DFT (r2SCAN) gives Mg2SiTe4 [Pnma] a calculated direct band gap of 1.30 eV.
PBE0 gives MgTa2O6 [P-31m, no. 162] a calculated direct band gap of 6.28 eV, a calculated band gap with SOC of 6.04 eV and a density of 7.59 g/cm³. In experiments on MgTa2O6 (P42/mnm), the optical gap is 4.28 eV (at an unstated temperature, from the absorption edge in transmission, on a single crystal) and the band gap is 4.28 eV (absorption edge in optical transmission).